Computed values

* orthorhombic GdH3Lu2O3 (Pnma, orthorhombic): an estimate of Ce³⁺'s light (PBEsol ΔSCF and a learned potential's force constants) Ce(III) luminescence Stokes shift (est.) 0.32 eV, estimated FWHM of each of the two Ce³⁺ emission bands at room temperature 290 meV
* monoclinic Hg2In8S13Se3Sn (Cm, monoclinic): r²SCAN+rVV10 bulk modulus 65 GPa
* tetragonal S2SbSr2 (P4/nmm, tetragonal): r²SCAN+rVV10 ΔEf -1.79 eV/atom
* monoclinic CaMgO6PbTe (P21, monoclinic): r²SCAN+rVV10 mean atomic volume 12.2 Å^3/atom